DFT results

- ScVO₄ (space group P2/c), [010] axis strained uniaxially by -1.6%: PBEsol computed band gap 1.84 eV [measured: unstrained ScVO4 (I41/amd): optical gap 3.49 eV (77 K, lowest band of the luminescence excitation spectrum)]
- Ga₂S₂Se (space group I4₁md): PBEsol elastic constant C44 21.63 GPa, highest zone-centre vibration of the computed cell 384.1 cm⁻¹, Poisson's ratio (Hill average) 0.223, longitudinal speed of sound in a polycrystal 3.772 km/s, transverse speed of sound in a polycrystal 2.251 km/s, elastic Debye temperature 256.0 K
- Ru₂NiAl₂ (space group I4mm): r2SCAN+rVV10 volume 12.7 Å³ per atom
- Mo4WRu3 (space group I4/mmm): SCAN computed band gap 0.00 eV
- LiSnP (space group R3̄m): r2SCAN density 4.202 g/cm³, mean distance to the nearest neighbour 2.608 Å, lattice constant a 4.087 Å, lattice constant c 25.68 Å, mean distance from the P site to its 7 nearest neighbours 2.627 Å
- GaY4N5 (space group Imm2): AM05 mean electron mass 0.32 electron masses
- W2C (space group P-31m): HSE12s volume 12.3 Å³ per atom
- β-V2O5 (space group P21/m), +2.4% uniaxial strain along [100]: PET-MAD-S 1.6+D3(BJ) (machine-learned potential) (remark: without LO-TO splitting) top optical phonon 1060 cm⁻¹ [measured: unstrained V2O5 (P21/m): highest zone-centre phonon 1017 cm⁻¹ (powder, Raman spectroscopy)]
- LiBeP (space group P6₃/mmc): HSE06 density of states within about 0.2 eV of the Fermi level 0.037 states/eV per atom
- CuAgCdGeS₃Se (space group P1): HSE06 mean distance from Cu to its 4 nearest neighbours 2.358 Å
- Ba₂Ag₅BiSe₆ (space group C2/m): BEEF-vdW hole mass (harmonic mean over directions) 0.866 m_e
- NaTlSe₃ (space group Cm): PBEsol volume 26.0 Å³ per atom
- AuRhO₂ (space group R3̄m): RPA@r2SCAN energy of formation -0.60 eV per atom
- La2Mn2O3Te2 (space group I4/mmm), on the lattice of La2Mn2O3Se2: PET-OMat-S (machine-learned potential) lowest optical phonon at the zone centre (negative if imaginary) 49.37 cm⁻¹
- Sb2GeO5 (space group Cmc21): r2SCAN density 5.729 g/cm³, mean distance to the nearest neighbour 1.865 Å, lattice constant a 16.58 Å, lattice constant b 5.124 Å, lattice constant c 5.408 Å, mean distance from Sb to its 6 nearest neighbours 2.376 Å
- CaCuAl (space group P6̄2m): AM05 computed band gap 0.00 eV
- NbWAl (space group Imma): HSEsol computed band gap 0.00 eV
- zinc-blende CdSe (space group F4̄3m), under biaxial strain of -3% in the (110) plane: B3PW91 computed band gap 1.72 eV [measured: unstrained CdSe (zincblende, F-43m): band gap 1.7 eV (300 K)]
- ScRh₂NiB (space group P4/mmm), under biaxial strain of -1.5% in the (110) plane: MACE-MPA-0 (machine-learned potential) energy relative to the unstrained cell 4.859 meV/atom, mean in-plane stress, positive in tension -3.937 GPa
- NaLaSSe (space group R3m): r2SCANh computed smallest direct gap 3.736 eV
- Ti₂Si (space group P4/nmm): r2SCAN resistivity from phonons at 300 K (in the basal plane) 38.01 μΩ cm, resistivity from phonons at 300 K (along c) 75.41 μΩ cm, electron-phonon coupling constant λ 0.545, electrons' mean free path at 300 K 3.081 nm
- NaHgTe (space group C2/m): r2SCAN static permittivity 11.3
- Zr2TiCo6Sn3 (space group Immm): r2SCAN+rVV10 energy of formation -0.43 eV per atom
- ZnCdN4F4 (space group C2/m): r2SCAN+D3(BJ) energy of mixing from ZnN2F2 and CdN2F2 in the C2/m structure 7.563 meV/atom